LaRh (P21/m) was studied in r2SCAN+SOC, where its mean density of states in a window of roughly ±0.4 eV centred on E_F equals 0.459 states/eV per atom.

Within MACE-MPA-0 (machine-learned potential), In2Ga2BAs5 (I-4m2) is found to have a lowest ω_opt(Γ) (< 0 if imaginary) of 44.32 cm-1.

Measurements on unstrained ZrN (NaCl type, Fm-3m) find a band gap of 0 eV (a metal, no gap). Within DFT (r2SCAN), rock-salt ZrN (+2.25% shear strain between [001] and [110]) is found to have a calculated band gap of 0.00 eV.

CsLi2As (R-3m) was studied in MACE-MPA-0 (machine-learned potential), where its heat of formation equals -0.60 eV/atom.

Within PET-OMat-S (machine-learned potential), MgBe2Se3 (Cc) is found to have a VRH shear modulus G of 32.59 GPa, a Hill Young's modulus E_H of 83.05 GPa, a ν_VRH of 0.274, a longitudinal acoustic velocity (polycrystalline average) of 5.233 km/s, a speed of sound (shear waves, polycrystal) of 2.920 km/s and a Debye temperature (elastic) of 355.3 K.

InGaTe5 (I-4) was studied in DFT (LDA), where its speed of sound (shear waves, polycrystal) equals 1.738 km/s and its Debye temperature (elastic) equals 183.0 K.

InGaN2 (P-4m2) (-2% biaxial strain in the (100) plane) was studied in DFT (r2SCAN), where its atomic volume equals 13.1 A^3/atom.

KMgSb (P4/nmm) was studied in AM05, where its heat of formation equals -0.60 eV/atom.

Within MACE-MPA-0 (machine-learned potential), CsYIn2I4Br2 (P1) is found to have an atomic volume of 49.9 A^3/atom.

Within DFT (PBEsol), Pb5S3Se2 (R-3m) (-4.5% uniaxial strain along [0001]) is found to have an atomic volume of 26.4 A^3/atom.

Within rigid-ion Morse (force field), MgSnO3 (P21/m) (-2.4% uniaxial strain along [010]) is found to have a total energy per atom referenced to zero strain of 5.237 meV atom⁻¹ and a uniaxial stress (tension positive) of -5.421 GPa.

MgHfFe4 (F-43m) was studied in PET-OMat-S (machine-learned potential), where its atomic volume equals 13.4 A^3/atom.

Within DFT (r2SCAN), KLiSnS2 (C2/m) is found to have an average ε_∞ of 4.294 and a directionally averaged long-wavelength refractive index of 2.072.

Within DFT (PBEsol), LaPtSi (I41md) (-1.5% biaxial strain in the (001) plane, other dimensions held) (remark: without LO-TO splitting) is found to have a highest Γ-point phonon frequency of 358 cm-1.

ScHf2Zr2 (C2/m) was studied in PET-OMAD-S (machine-learned potential), where its bulk modulus K equals 88 GPa.

Measurements on AgAlSe2 (I-42d) find a volume of 23.83 Å³/atom (diffraction). AgAlSe2 (P42/m) was studied in vdW-DF2, where its atomic volume equals 33.8 A^3/atom.